Calculated properties

When the (11-20) surface of delafossite PdCoO2 (R-3m) (4.2 Å film) is calculated with GGA-PBE, the workfunction is 4.51 eV. In the lab, PdCoO2 (R-3m) shows a work function of 7.8 eV (single crystal, (0001) face, scanning tunnelling microscopy). When the (0 1 0) surface of Al2Ga2Sr (Imm2, orthorhombic) (4.5 Å film) is calculated with GGA-PBEsol, the specific surface energy is 0.90 J/m². We ran GGA-PBE on the (110) surface of CoNiSi2 (Pmm2) (8.7 Å film) and found that its specific surface energy is 1.24 J/m². When ordered Hf0.5Ti0.5Sn0.5Si0.5O4 (I-4m2, tetragonal) is calculated with r²SCAN (remark: doubtful: the cell and its end members may not have kept one structure), the energy of mixing ΔE_mix (reference states: Hf2SnSiO8 and Ti2SnSiO8, both in space group I-4m2) is -19.86 meV per atom.